KZn4P3 [R-3m] | LAK | volume: 20.6 Å³/atom; vs observed: volume = 20.19 Å³/atom (200 K, diffraction)